Calculated properties

Formula; Symmetry; Case; Functional; Computed band gap [eV]; lab value
Nb5VW4; P4/mmm; -; r²SCAN+rVV10; 0.0; -
ordered W0.5Mo0.5Ge2; Cmmm; (010)-oriented surface, 4.1 Å film; r²SCAN+SOC; 0.0; -
Sc3PdAg2; P4/mmm; (101)-oriented surface, 9.5 Å film; HISS; 0.0; -
Rh2Ni3; -; slab cut parallel to the (0001) plane, about 10 Å thick ({111} on the underlying cubic axes); PBEsol+SOC; 0.0; -
Y2ScRh3; Cmmm; -; HISS; 0.0; -
Ba2MgAsSb; -; (100) film, about 10 Å thick (on the ordered crystal's own axes); HSE12s; 1.2; -
PbSnO3; C2/m; -; revTPSS; 2.0; PbSnO3 (Fd-3m): band gap = 2.8 eV (powder, UV-vis diffuse reflectance)
BaPt; P63/mmc; (11-20) surface, 10.0 Å film; HSE06; 0.0; -
Pt4Ni; I4/m; (110)-oriented surface, 4.3 Å film; r2SCAN; 0.0; -
Zr4N3; I4/mmm; (100)-oriented surface, 6.8 Å film; PBEsol; 0.0; -
Pt4Ni4Ga; -; slab cut parallel to the (100) plane, about 8 Å thick (on the ordered crystal's own axes), with Co for the outermost Ni; r2SCAN; 0.0; -
Zn2SnO4; Cmmm; (110)-oriented surface, 4.8 Å film; evGW0@r²SCAN; 4.9; -
Y5BiSc2O12; P1; -; HSE06; 4.8; -
Cd2Hf2Pt3; Cm; -; r2SCAN; 0.0; -
TiW2AgAl5; Fmm2; (010)-oriented surface, 13.5 Å film; SG4; 0.0; -
HfNb2IrO8; Cmmm; (100) surface, 10.2 Å film; HSEsol; 0.0; -
VIr3In2; P4/mmm; (110)-oriented surface, 8.2 Å film; LDA; 0.0; -
MgPdF6; R-3; (10-10)-oriented surface, 5.8 Å film; HISS; 0.0; -
Nb2Sn; I4/mmm; (001) surface, 18.1 Å film; HSE06; 0.0; -
Ag4Cu3; C2/m; (100)-oriented surface, 9.4 Å film; LDA; 0.0; -
ZrNbIr10; C2/m; -; BLYP; 0.0; -
BaMg6Ag3Au; P-6m2; -; r²SCAN+D4; 0.0; -
ordered Cu2Sn0.5Si0.5S3; Cm; -; HSE06; 0.9; Cu2Sn0.5Si0.5S3 (alloy, Cc): band gap = 1.4 eV
SrFeB; P4/nmm; (100) surface, 9.2 Å film; HSE06; 0.0; -
SrNiSi2; R3m; (11-20)-oriented surface, 9.7 Å film; r2SCAN; 0.0; -
ordered Zr0.8Ti0.2C; I4/mmm; (110)-oriented surface, 6.9 Å film; HSE06; 0.0; -
Cu2SiS3; Cmc21; (100) surface, 10.8 Å film; HSE06; 2.8; bulk Cu2SiS3 (Cc): band gap = 2.56 eV (powder)
Ti3Mo3Ge2Si; P-62m; (10-10)-oriented surface, 12.0 Å film; HSE06; 0.0; -
MgHfAs2; R3m; (11-20)-oriented surface, 7.6 Å film; HSE06; 0.5; -
ordered Sn0.5Ge0.5S0.75Se1.25; Pm; -; HSE06+D3; 1.1; -
BaMgAu; P4/nmm; (101)-oriented surface, 7.9 Å film; r²SCAN+SOC; 0.0; -
MnP-type IrSi; Pnma; (110) surface, 5.6 Å film; LDA; 0.0; -